GFN1-xTB (tight binding) predicts that WMoS4 (R3m) ((0001) plane strained biaxially by +2.4%, remaining dimensions unchanged) (remark: doubtful: it relaxed to a cell whose proportions differ from the given one's by over 8%) has a hole mass (harmonic mean over directions) of 0.631 m_e, an energy relative to the unstrained cell of 12.88 meV/atom and a mean in-plane stress, positive in tension of 4.825 GPa. DFT-PBE gives BiAsSe4 (Cm) a density of 5.903 g/cm³, a mean distance to the nearest neighbour of 2.599 Å, a lattice constant a of 11.55 Å, a lattice constant b of 3.822 Å, a lattice constant c of 7.678 Å and a β of the conventional cell of 95.25 °. MS2 predicts that IrNi2Au (Pmmm) (remark: doubtful) has a net moment of 0.4 μB/atom. LAK gives Sn2GeSi2 (R3m) (remark: doubtful: it includes the strain energy of another functional's geometry) an energy of formation of 0.2 eV/atom. PBE+D3(BJ) gives CuAu-type InGaP2 (remark: doubtful: it includes the strain energy of another functional's geometry) an energy of formation of -0.3 eV/atom. SevenNet-l3i5 (machine-learned potential) predicts that Sc6BiSb (P-6m2) has a bulk modulus of 71 GPa. MACE-MPA-0 (machine-learned potential) predicts that Fe3CoNi8 (P2/m) (+2.25% uniaxial strain along [001]) has an energy relative to the unstrained cell of 3.853 meV/atom and a uniaxial stress, positive in tension of 4.832 GPa. PET-OMAD-S (machine-learned potential) gives fluorite-type PtAl2 a bulk modulus of 133 GPa. PET-MAD-S 1.6 (machine-learned potential) gives InGaAlAs3 (P3m1) a shear modulus (Hill average) of 34.23 GPa, a Young's modulus (Hill average) of 86.77 GPa, an elastic constant C11 of 110.4 GPa, an elastic constant C12 of 43.53 GPa, an elastic constant C13 of 28.93 GPa and an elastic constant C33 of 136.8 GPa. DFT-PBE gives Y3TaO7 (Cmcm) (-1% biaxial strain in the (001) plane) (remark: doubtful) a mean electron mass of 1.63 m_e. DFT-PBE gives GaAlP2 (P3m1) (+1.5% [11-20] uniaxial strain, lateral dimensions fixed) a lowest optical phonon at the zone centre (negative if imaginary) of 68.94 cm⁻¹, a mean electronic relative permittivity of 9.326 and a long-wavelength refractive index (mean over directions) of 3.054. GLLB-SC predicts that WMoS2Se2 (P3m1) (under biaxial strain of +1% in the (0001) plane) has a hole mass (harmonic mean over directions) of 0.725 m_e. DFT-PBEsol predicts that BeZn3S4 (R3m) has a mean electron mass of 0.20 m_e. DFT-PBE predicts that a two-dimensional (2D) nanosheet of Al2TeSe (remark: doubtful) has an electron affinity of 3.4 eV. DFT-PBE gives In7GaAs8 (Pm) (-1.5% biaxial strain in the (001) plane) an energy relative to the unstrained cell of 4.429 meV/atom and a mean in-plane stress, positive in tension of -1.669 GPa. HSEsol predicts that B3N2P (P-6m2) has a calculated smallest direct gap of 0.305 eV. DFT-r2SCAN predicts that Ta2NbPN2 (Pm) has a lattice constant a of 5.534 Å, a lattice constant b of 2.991 Å, a lattice constant c of 5.583 Å, a density of 10.63 g/cm³, a mean distance to the nearest neighbour of 2.148 Å and a β of the conventional cell of 119.7 °. DFT-PBE gives In4AuSb5 (Cm) a volume of 35 Å³/atom. DFT-PBE predicts that chalcopyrite CuAlSe2 has a calculated band gap of 1.0 eV. As measured, it has a band gap of 2.67 eV (295 K). vdW-DF predicts that NbWSSe3 (P3m1) (under biaxial strain of -1% in the (0001) plane) has a calculated band gap of 0.0 eV. PET-OMat-S (machine-learned potential) predicts that WC-type VN (P-6m2) has a bulk modulus of 348 GPa. Measurements on VN (Fm-3m) find a bulk modulus of 268 GPa (single crystal, film, Voigt-Reuss-Hill average of measured single-crystal elastic constants). WC predicts that a two-dimensional (2D) nanosheet of GeTe (biaxial strain ε_∥ = -1%) has an electron affinity of 3.5 eV. DFT-PBE predicts that BaSrHfTiO6 (Pmmm) (-1.5% uniaxial deformation along [001]) (remark: doubtful: the result may have an error that comes from the set-up or the analysis) has a mean electron mass of 0.68 m_e. DFT (LDA) gives MnAg (R-3m) (remark: not the ground state; doubtful: it includes the strain energy of another functional's geometry) an energy of formation of 0.6 eV/atom. LDA (VWN) predicts that B3 ZnO (under biaxial strain of +1.5% in the (111) plane) has a mean electron mass of 0.12 m_e. In experiments on unstrained ZnO (hexagonal (C6v), P63mc), the electron mass is 0.28 m_e (single crystal). r2SCAN0+D4 gives NaNdS2 (R-3m) (+0.5% biaxial strain in the (0001) plane) a calculated band gap of 4.1 eV. r2SCAN+rVV10 predicts that In3Ga4AlSb8 (Pm) has a calculated smallest direct gap of 0.237 eV. DFT-PBEsol predicts that ErGa2 (P6/mmm) ((10-10) plane strained biaxially by +1%, remaining dimensions unchanged) has a mean distance to the nearest neighbour of 2.712 Å, a shortest distance from Ga to its first shell of neighbours of 2.525 Å and a longest distance from Ga to its first shell of neighbours of 2.540 Å. PET-OMAD-S (machine-learned potential) gives Ti3Mo3C2P4 (P-3m1) a shear modulus (Hill average) of 119.4 GPa, a Young's modulus (Hill average) of 300.4 GPa, an elastic constant C11 of 315.2 GPa, an elastic constant C12 of 103.1 GPa, an elastic constant C13 of 161.1 GPa and an elastic constant C33 of 426.5 GPa. CHGNet 0.3.0 (machine-learned potential) gives Sr3HfVO7 (I4mm) a bulk modulus of 126 GPa. rVV10 predicts that SnZnS2 (P-6m2) has a volume of 28 Å³/atom. DFT-PBEsol gives Ti2TaNi2PdGe3 (Amm2) (-1.5% biaxial strain in the (001) plane) a volume of 14 Å³/atom.